Calculations on delafossite YCuO2 [R-3m, #166] with r²SCAN yield a formation energy of -2.6 eV per atom.

Calculations on a Mn2Co3Si(10-10) slab [P63/mmc, #194] with r²SCAN yield a γ_surf of 2.3 J m⁻².

With r²SCAN, we obtain for La3SnSi [Cmmm, #65] a largest atomic magnetic moment of 0.12 Bohr magnetons, a spontaneous magnetization of 0.00 T, a magnitude of the spin polarization at the Fermi level of 0.00 % and a min(E_non-FM) − E_FM of -48 meV per magnetic atom.

Calculations on an AgCuZnGeTe4(100) slab [I-4, #82] with r2SCAN+rVV10 yield a γ_surf of 0.7 J m⁻².

With r²SCAN, we obtain for KInF4 [Cmcm] a mean atomic volume of 17 Å^3/atom.

With r²SCAN, we obtain for Sr3Ni2H9 [I4/mmm, #139] a formation energy of -0.5 eV per atom.

With r2SCAN+U, we obtain for orthorhombic SmVO3 a mean atomic volume of 12 Å^3/atom. In the lab, SmVO3 (Pm-3m) shows a volume of 11.77 Å³/atom (diffraction).

Calculations on Tm5Co2Ag [I4/mcm, #140] with r²SCAN yield a mean atomic volume of 22 Å^3/atom.

With r²SCAN, we obtain for a Ba2ScO4(211) slab [I4/mmm, #139] a γ_surf of 0.6 J m⁻².

Calculations on the (201) surface of YScO2(O2) [Cm, #8] with r²SCAN yield a γ_surf of 1.0 J m⁻².

Calculations on diopside (CaMgSi2O6) [C2/c] with r²SCAN yield a formation energy of -3.2 eV per atom. As measured, it has a formation enthalpy of -3202.4 kJ/mol, or -3.3191 eV/atom (298 K).

Calculations on Pb4Ti2Sb2O13 [Imm2, #44] with r2SCAN+rVV10, harmonic yield a lowest zone-centre optical mode frequency calculated with r2SCAN (negative if imaginary) of -103 cm-1, a maximum Γ-point phonon frequency ω_max (r²SCAN, no non-analytic term correction) of 785 cm-1, a lowest phonon frequency at cell-doubling wave vectors from r2SCAN (negative values denote imaginary modes) of -93 cm-1, a frequency of the leading phonon instability in r²SCAN (negative, 0 if no mode is unstable) of -103 cm-1 and a highest frequency in the r²SCAN phonon dispersion of 802 cm-1.